DFT (PBEsol) run on BaTiO3 (No. 35), Zr at the Ti position (Zr_Ti), biaxial ε∥ = +3% on (110), doping level 1/6 finished: calculated widest gap near the Fermi level = 1.830 eV, calculated gap between filled and empty levels = 1.830 eV [experimental value: undoped BaTiO3 (P4mm): band gap 3.2 eV]
PBE+D3(BJ) run on H6AlO4Cl (C2/c), Se substituting for Cl, 1 in 4 finished: calculated widest gap near the Fermi level = 3.871 eV, calculated gap between filled and empty levels = 0.399 eV
HSE06@PBE run on Al2CS (No. 160) finished: calculated widest gap near the Fermi level = 1.723 eV, calculated gap between filled and empty levels = 1.723 eV
HSE06@PBE run on Hf3ZrO8 (No. 38), neutral vacancy on the O sublattice (V_O) (site 5 of 6), 24-atom supercell finished: calculated widest gap near the Fermi level = 3.669 eV, calculated gap between filled and empty levels = 2.245 eV
rev-vdW-DF2 run on orthorhombic SiS2 (Ibam), neutral S vacancy, 36-atom cell finished: calculated widest gap near the Fermi level = 2.511 eV, calculated gap between filled and empty levels = 2.511 eV
HSE06@PBE run on Sn2GeSi5 (Cmm2), neutral Ge-on-Sn antisite, 32-atom cell finished: calculated widest gap near the Fermi level = 0.687 eV, calculated gap between filled and empty levels = 0.687 eV
HSE06 hybrid DFT run on rock-salt LiBr (No. 225) finished: calculated widest gap near the Fermi level = 6.168 eV, calculated gap between filled and empty levels = 6.168 eV [experimental value: band gap 7.95 eV (NaCl structure)]
HSEsol run on InGa2AlO6 (No. 146), neutral In on the Ga site (In_Ga) (site 2 of 2), 40-atom supercell finished: calculated widest gap near the Fermi level = 4.567 eV, calculated gap between filled and empty levels = 4.567 eV
DFT (PBEsol) run on CsBC7 (No. 38) finished: calculated widest gap near the Fermi level = 0.412 eV, calculated gap between filled and empty levels = 0.412 eV
HSE06@PBE run on W2Mo2SSe7 (P3m1) finished: calculated widest gap near the Fermi level = 1.123 eV, calculated gap between filled and empty levels = 1.123 eV
GFN1-xTB (tight binding) run on GeSi15 (Amm2) finished: calculated widest gap near the Fermi level = 0.453 eV, calculated gap between filled and empty levels = 0.453 eV
HSE06@PBE run on ZnO (I4/mmm), neutral O vacancy, under -0.8% of biaxial strain in the (001) plane, 32-atom cell finished: calculated widest gap near the Fermi level = 2.229 eV, calculated gap between filled and empty levels = 2.229 eV [experimental value: undoped ZnO (adamantine, P63mc): band gap 3.3 eV (300 K)]
B3LYP run on Rb2CaSnCl6 (No. 146), neutral vacancy on the Rb sublattice (V_Rb) (site 1 of 2), 30-atom supercell finished: calculated widest gap near the Fermi level = 3.307 eV, calculated gap between filled and empty levels = 1.327 eV, net spin moment of the cell = 1 μB, largest spin moment on one atom = 0.324 μB
DFT-LDA run on ZnSiN2 (P3m1), Al substituting for Si, under +1.2% of biaxial strain in the (0001) plane (on the ordered crystal's own axes), 1 in 9 finished: calculated widest gap near the Fermi level = 0.900 eV, calculated gap between filled and empty levels = 0.000 eV
HSEsol run on La2O2Se (No. 164) finished: calculated widest gap near the Fermi level = 3.305 eV, calculated gap between filled and empty levels = 3.305 eV
HSE06 hybrid DFT run on LiNaClBr (No. 160), Se at the Br position (Se_Br), biaxial ε∥ = -1.5% on (0001), doping level 1/7 finished: calculated widest gap near the Fermi level = 4.084 eV, calculated gap between filled and empty levels = 0.000 eV, net spin moment of the cell = 1 μB, largest spin moment on one atom = 0.535 μB